Simulation summary

Calculations on LaCuAl$_{6}$ in P4/mmm with SG4 yield an E$_{f}$ of -0.27 eV per atom.
Calculations on ordered In$_{0.2}$Ga$_{0.8}$P in R3m with DFT-PBEsol yield a mean atomic volume of 21.1 Å^3/atom.
With DFT-r2SCAN, we obtain for beta-Sn in I41/amd (-2.4% uniaxial strain along [100]) an electronic DOS in a window of about ±0.2 eV centered on the Fermi energy of 0.437 states/eV per atom, a mean Fermi velocity ⟨v$_{F}$⟩ of 13.33 10⁵ m/s, an intraband plasma frequency ω$_{p}$ (isotropic average) of 9.080 eV, a ρ × λ (directional average) of 8.684 10⁻¹⁶ Ω m² and a tension-positive uniaxial stress of -0.741 GPa.
With PET-OMat-S (machine-learned potential), we obtain for Fe2CoGe in P4/mmm (on the lattice of Fe2SiGe) a min. optical phonon freq. at Γ (imag. as negative) of 49.72 cm-1.
With DFT-r2SCAN, we obtain for Ti$_{4}$Ru$_{3}$In in P4/mmm a ρ$_{calc}$ of 8.201 g/cm3, a mean NN distance of 2.688 Å, a lattice parameter along the a axis of 4.398 Å, a c of 6.381 Å and an average nearest-neighbor distance at the 13-coordinate Ti site of 2.859 Å.
As measured, Co0.25Ni0.75 (alloy, Fm-3m) has a saturation moment per atom of 0.89 μB. With DFT-PBEsol, we obtain for CoNi$_{3}$ in I4/mmm a magnetization M of 0.89 μB per atom.
With HISS, we obtain for HfZr2Rh in P4/mmm a calculated energy band gap of 0.00 eV.
As measured, HgS (F-43m) has a highest zone-centre phonon of 177 cm⁻¹ (film, optical spectra). Calculations on β-HgS in F$\bar{4}$3m (+1% [001] uniaxial strain) with optPBE-vdW (remark: without LO-TO splitting) yield a highest optical phonon frequency at Γ of 153 cm-1.
Calculations on Co$_{2}$Zn$_{2}$Ge in P$\bar{3}$m1 with DFT-PBEsol (remark: without LO-TO splitting) yield a highest optical phonon frequency at Γ of 296 cm-1.
Calculations on NiRe$_{2}$O$_{8}$ in P$\bar{3}$m1 (ε$_{biax}$ = +3% in the (0001) plane) with LDA+U yield a maximum site-projected spin moment of 1.792 μB, an energy relative to the unstrained structure of 8.145 meV/atom and a ⟨σ$_{∥}$⟩ (tension positive) of 2.883 GPa.
With MACE-MPA-0 (machine-learned potential), we obtain for Zn$_{6}$HgSe$_{3}$Te$_{4}$ in R3m (with the lattice vectors of Cd$_{6}$HgSe$_{3}$Te$_{4}$) (remark: without LO-TO splitting) a highest optical phonon frequency at Γ of 159 cm-1.
With DFT-HSE06, we obtain for TiAu2Zn in P4/mmm an electronic DOS in a window of about ±0.2 eV centered on the Fermi energy of 0.606 states/eV per atom and a mean Fermi velocity ⟨v$_{F}$⟩ of 5.715 10⁵ m/s.
With MACE-MPA-0 (machine-learned potential), we obtain for CsNaOsO4 in I-4 (remark: without LO-TO splitting) a highest optical phonon frequency at Γ of 858 cm-1.
With AK13, we obtain for K$_{5}$AgO$_{2}$Te in P4/mmm a ⟨ε$_{∞}$⟩ of 2.753 and a directionally averaged long-wavelength refractive index of 1.659.
With MACE-MPA-0 (machine-learned potential), we obtain for HgBe3STe3 in Amm2 a mean atomic volume of 23.7 Å^3/atom.
With DFT-PBEsol, we obtain for AgCuZnSnTe$_{4}$ in I$\bar{4}$ an E$_{f}$ of -0.16 eV per atom.